crystal & space group & system & experiment & functional & remark & ΔH$_f$ [eV atom⁻¹] \\
\hline
CrF$_{12}$HfZr$_2$ & R-3m & - & - & PBE & doubtful: it includes the strain energy of another functional's geometry & -3.42 \\
CoAgAl & I4mm & - & - & MACE-MPA-0 (machine-learned potential) & - & -0.08 \\
Al$_3$In$_2$N$_5$ & R3m & - & - & PET-OMat-S (machine-learned potential) & - & -0.74 \\
N$_3$NbTa$_2$ & P-6 & - & - & PW91 & doubtful: it includes the strain energy of another functional's geometry & -1.21 \\
MoNbW$_2$ & C2/m & ordered, space group C2/m, 67% unlike pairs & - & PBE & doubtful: it includes the strain energy of another functional's geometry & -0.06 \\
GeInMoS$_8$Y & I-4m2 & - & - & PET-MAD-S 1.6 (machine-learned potential) & - & -0.75 \\
Al$_3$BiLa$_2$O$_9$ & P-3m1 & - & - & WC & doubtful: it includes the strain energy of another functional's geometry & -2.97 \\
GeSi & Pmma & - & - & PET-OMAD-S (machine-learned potential) & - & 0.01 \\
NbTi$_9$ & P-6m2 & - & - & rev-vdW-DF2 & doubtful: it includes the strain energy of another functional's geometry & 0.03 \\
LiAgH2 & I41/amd & - & - & PET-MAD-S 1.6 (machine-learned potential) & doubtful: it relaxed to a cell whose proportions differ from the given one's by over 8% & -0.06 \\
cubic perovskite CsI$_3$Pb & - & - & CsI3Pb (Pnma): formation enthalpy = -538.9 kJ/mol (solution calorimetry in DMSO) & r²SCAN & doubtful: it includes the strain energy of another functional's geometry & -1.31 \\
Cd$_2$MgS$_4$Zn & P3m1 & - & - & SevenNet-0+D3(BJ) (machine-learned potential) & - & -0.91 \\
CaO$_6$SrTi$_2$ & P4mm & - & - & PBEsol & - & -3.24 \\
Al$_6$Ni$_2$PtRh$_3$ & P4mm & - & - & PBEsol & - & -0.90 \\
FeMn$_6$Ni & Pm-3 & - & - & PBEsol & doubtful: it includes the strain energy of another functional's geometry & 0.02 \\
B$_2$CoFe & P2$_1$/m & - & - & SevenNet-l3i5 (machine-learned potential) & - & -0.40 \\
NbTaCo2 & P4/mmm & - & - & PBEsol & doubtful: it includes the strain energy of another functional's geometry & -0.06 \\
Fe$_2$NiPt & P4/mmm & - & - & SevenNet-l3i5 (machine-learned potential) & - & -0.18 \\
O$_8$SiSnZr$_2$ & Pmmm & - & - & PBEsol & - & -2.72 \\
Cu$_2$HgNi & P4/mmm & - & - & r²SCAN & - & 0.13 \\
orthorhombic PrCoAl$_{4}$ & Pmma & - & - & PBE & - & -0.51 \\
CdHg$_4$S$_4$Te & R3m & - & - & PBE & - & -0.21 \\
CuMg & Pm-3m & - & - & AM05 & - & -0.05 \\
CdNiSeTe & R3m & - & - & PBE & doubtful: it includes the strain energy of another functional's geometry & -0.02 \\
HfZr2TiSe8 & Amm2 & - & - & PBE & doubtful: it includes the strain energy of another functional's geometry & -1.15 \\
Ba$_2$HgO$_4$Zn & P2 & - & - & PBE & - & -1.72 \\
Fe$_7$Sn$_4$ & P-6m2 & - & - & PBE & - & 0.16 \\
BaCl$_4$Sr & P4/mmm & - & - & PBEsol & - & -2.57 \\
O$_6$ScV$_2$Y & P-3m1 & ferromagnetic configuration & - & PBEsol & doubtful: it includes the strain energy of another functional's geometry & -2.88 \\
LaO$_3$Ti & I4/mcm & - & - & vdW-DF & - & -3.48 \\
As$_2$Ga$_2$InSb & Imm2 & - & - & PBE & doubtful: it includes the strain energy of another functional's geometry & -0.22 \\
C$_2$N$_3$Nb$_4$Ti & P-6m2 & - & - & MACE-MPA-0 (machine-learned potential) & - & -0.72 \\